## ScMnGe (space group P4/nmm)
HSE12 results
average DOS within approximately ±0.4 eV of the Fermi level: 0.278 states/eV per atom
spin polarisation near the Fermi level: -45.43 %
maximum local spin moment: 3.930 Bohr magnetons

## orthorhombic Hf2CuSi4 (space group Cmcm), (001) face, t_film = 3.6 Å
hybrid DFT (HSE06) results
WF: 4.47 eV

## MnIn (space group P4/mmm)
HISS results
remark: doubtful
bulk modulus B: 59 GPa

## trigonal GeI2 (space group P-3m1), nanosheet, 4L
rev-vdW-DF2 results
ionisation energy: 5.99 eV

## monoclinic Y2I3 (space group C2/m), substitutional Zr on the Y site (9-fold site), 1-in-12 replacement
HISS results
calculated largest energy gap near the Fermi level: 1.010 eV
calculated gap between the highest occupied and lowest unoccupied levels: 1.010 eV
net spin magnetisation per cell: 1 Bohr magnetons
maximum local spin moment: 0.967 Bohr magnetons

## tetragonal In2AsSb (space group I-42d)
B3LYP results
remark: doubtful: the run may have ended in a false, metastable or unconverged electronic or spin state
calculated largest energy gap near the Fermi level: 0.322 eV
calculated gap between the highest occupied and lowest unoccupied levels: 0.322 eV
lab value: InAs0.50Sb0.50 (alloy, zinc blende, F-43m): band gap 0.11 eV (film, 5 K, magneto-infrared transmission)

## tetragonal Ta2TiO6 (space group P42/mnm), (001) face, t_film = 17.8 Å
MACE-MPA-0 (machine-learned potential) results
surface formation energy: 1.17 J/m²

## rhombohedral Ba2PdCuAl6 (space group R-3m)
DFT (r2SCAN) results
a-axis length: 6.629 Å
lattice constant c: 17.94 Å

## RbF2 (space group I4/mmm), Sr substituting for Rb, 1 in 8
DFT (r2SCAN) results
a-axis length: 3.812 Å
lattice constant c: 7.478 Å
average of the 10 shortest interatomic distances from the doping site: 2.586 Å
ΔV/V (per-atom volumes): -3.139 %

## monoclinic FeTeO3F (space group P21/c)
r2SCAN+rVV10 results
remark: not the ground state
maximum local spin moment: 4.051 Bohr magnetons

## cubic Li2S, (110) face, t_film = 4.0 Å
DFT (r2SCAN) results
surface formation energy: 0.56 J/m²

## tetragonal CaMg4Au2 (space group P42/mnm), (001) face, t_film = 8.9 Å
r2SCAN+SOC results
remark: doubtful: it includes the strain energy of another functional's geometry
surface formation energy: 0.92 J/m²

## Ga2TeSe (space group P2/m)
HSE12 results
calculated energy band gap: 1.36 eV
lab value: GaTe0.5Se0.5 (alloy, monoclinic, C2/m): band gap 1.8 eV (nanostructure, photoluminescence)

## damiaoite (PtIn2), (311) face, t_film = 3.8 Å
DFT (PBEsol) results
calculated energy band gap: 0.00 eV

## monoclinic CoNiCu4 (space group Cm)
DFT (r2SCAN) results
average DOS within approximately ±0.2 eV of the Fermi level: 0.581 states/eV per atom
spin polarisation near the Fermi level: -37.92 %
maximum local spin moment: 1.950 Bohr magnetons

## tetragonal IrNiCu2 (space group P4mm)
DFT (PBEsol) results
lowest zone-center optical phonon frequency (negative if imaginary): 115.0 cm-1

## tetragonal TiAu2 (space group I4/mmm)
DFT-LDA results
average DOS within approximately ±0.4 eV of the Fermi level: 0.801 states/eV per atom
maximum local spin moment: 0.000 Bohr magnetons

## monoclinic Ti4CrCN4 (space group C2/m), neutral C antisite on the N site (next to 2 Cr and 4 Ti), 30-atom cell, μi = μi(pure element)
DFT (PBEsol) results
remark: not the ground state
formation energy: 1.56 eV

## rhombohedral RbScS2 (space group R-3m), (11-20) face, t_film = 9.5 Å
DFT (r2SCAN) results
ionisation energy: 4.39 eV

## monoclinic InGaAlN3 (space group Cc), substitutional Si on the N site (next to 1 Al, 2 Ga and 1 In), Si doping level: 16.7%
hybrid DFT (HSE06) results
remark: doubtful: the run may have ended in a false, metastable or unconverged electronic or spin state
calculated largest energy gap near the Fermi level: 0.500 eV
calculated gap between the highest occupied and lowest unoccupied levels: 0.000 eV
net spin magnetisation per cell: 0.111 Bohr magnetons
maximum local spin moment: 0.024 Bohr magnetons

## orthorhombic YSc2N3 (space group Pmmn), (100) face, t_film = 4.9 Å
DFT (r2SCAN) results
average nearest-neighbor distance: 2.211 Å
z_max − z_min of the slab's atomic positions: 3.367 Å
shortest interatomic distance: 2.150 Å

## orthorhombic Zn2ZrGe2 (space group Cmcm), (110) face, t_film = 11.2 Å
DFT (PBEsol) results
average DOS within approximately ±0.2 eV of the Fermi level: 0.379 states/eV per atom

## monoclinic CePd2Al7In (space group Cm)
PET-OMat-S (machine-learned potential) results
average volume per atom: 18.6 Å³ per atom

## NbRh (space group P21/m), (010) surface, 6.8 Å film
DFT-LDA results
average DOS within approximately ±0.2 eV of the Fermi level: 1.289 states/eV per atom

## cubic RbK2IrH6 (space group Fm-3m), neutral vacancy on the H sublattice, 30-atom cell, μi = μi(pure element)
DFT (PBEsol) results
formation energy: 1.62 eV

## Fe2Pt, (001)-oriented film, thickness ≈ 11 Å, Ni substituted for the outermost Fe
hybrid DFT (HSE06) results
remark: doubtful
WF: 4.56 eV

## cubic TaRhCoZn (space group F-43m), (110) face, t_film = 6.4 Å
DFT (PBEsol) results
average DOS within approximately ±0.2 eV of the Fermi level: 0.691 states/eV per atom
maximum local spin moment: 0.000 Bohr magnetons

## LaCuIrGe2 (space group I-4m2), (100) surface, 8.3 Å film
rev-vdW-DF2 results
remark: doubtful: it includes the strain energy of another functional's geometry
surface formation energy: 1.27 J/m²

## monoclinic MgZn7O8 (space group C2/m), substitutional Cd on the Zn site (site 1 of 4), 1-in-21 replacement
DFT (PBEsol) results
ΔE_sub: 1.07 eV

## tetragonal La2ScPd4Si3 (space group P-4m2), neutral vacancy on the Pd sublattice (site 3 of 3), 30-atom cell, μi = μi(pure element)
PET-OMAD-S (machine-learned potential) results
formation energy: 1.91 eV

## double perovskite Ca2CrSbO6, (010) face, t_film = 11.0 Å
DFT (PBEsol) results
total magnetic moment per atom: 0.20 Bohr magnetons per atom

## rhombohedral AuGaS2 (space group R-3m), (11-20) face, t_film = 3.6 Å
DFT (PBEsol) results
electron affinity (EA): 3.87 eV